1. KCdCO3F [P-6c2], neutral vacancy on the F sublattice, supercell size: 42 atoms: r2SCAN+rVV10 total spin magnetic moment of the cell 1 μ_B, maximum site-projected spin moment 0.057 μ_B
2. Ti2Co (001) surface [I4/mmm], film 9.5 angstroms in thickness: DFT (PBEsol) calculated band gap 0.00 eV; vs expt.: bulk Ti2Co (Fd-3m): band gap = 0 eV (a metal, no gap)
3. Al4TeSeS2 [Cm]: r2SCAN+D3(BJ) volume 24.8 Å3/atom
4. LiNbO2 [P6_3/mmc], Al-on-Nb substitution, 1/8 substitution: HSE06 hybrid DFT calculated largest energy gap near the Fermi level 0.550 eV, calculated electronic gap between occupied and empty levels 0.131 eV
5. Hf4S3Se3Te2 [Cm], As-on-Se substitution (site 2 of 3), 1/6 substitution: rVV10 mean density of states in a window of roughly ±0.4 eV centred on EF 0.213 states/eV per atom
6. KTlCl4 (101) surface [I4_1/a], film 12.6 angstroms in thickness: DFT (PBEsol) electron affinity χ 4.47 eV
7. Mg2Ga [P-62c], Sn-on-Mg substitution (13-fold site), 4.17% Sn doping: HSE12s mean density of states in a window of roughly ±0.4 eV centred on EF 0.290 states/eV per atom
8. Sc6Sb3AsSe2 [C2/m], neutral antisite Sb on the Se sublattice, supercell size: 36 atoms, reference: pure elements: DFT-LDA (remark: doubtful: it includes the strain energy of another functional's geometry) formation energy E_f 1.25 eV
9. Ta3Mo5 [I4mm], (100) surface, 6.7 Å film: r2SCAN meta-GGA work function 4.68 eV
10. GdPd2Si3 [P6/mmm]: SOGGA net magnetic moment μ 1.14 μB/atom
11. Mg3Ru2PtSn3 (10-10) surface [P-62m], film 12.9 angstroms in thickness: BEEF-vdW work function 4.24 eV
12. In3Ga2As4Sb [Cm]: r2SCAN meta-GGA lattice constant a 14.09 Å, b-axis lattice constant 4.262 Å, lattice constant c 10.41 Å
13. Ni4Pt4Cu [I4/mmm]: SevenNet-l3i5 (machine-learned potential) isotropic shear modulus μ (Hill approximation) 52.43 GPa, modulus of elasticity (Hill average) 144.5 GPa, elastic stiffness c11 277.2 GPa, elastic stiffness c12 131.2 GPa, elastic stiffness c13 179.4 GPa, elastic stiffness c33 239.1 GPa
14. URuSb [P-62m]: MS1 mean density of states in a window of roughly ±0.4 eV centred on EF 1.290 states/eV per atom, spin polarisation in the vicinity of the Fermi level 70.21 %, maximum site-projected spin moment 2.083 μ_B
15. ZnO [P3m1], Al substituting for Zn (site 4 of 5), 1 in 15: HSE06 hybrid DFT calculated largest energy gap near the Fermi level 1.840 eV, calculated electronic gap between occupied and empty levels 0.000 eV; vs expt.: undoped ZnO (P63mc): band gap = 3.25 eV (direct)
16. Hf2CN4 (11-20) surface [P-3m1], film 5.3 angstroms in thickness: optB88-vdW E_surf 1.65 J m-2